Benchmark for Na6Cu9(PO4)8 (P-1)

Volume: calculated: r²SCAN 11.4 Å³/atom; r²SCAN+U 11.38 Å³/atom | experiment: 11.40 Å³/atom (diffraction)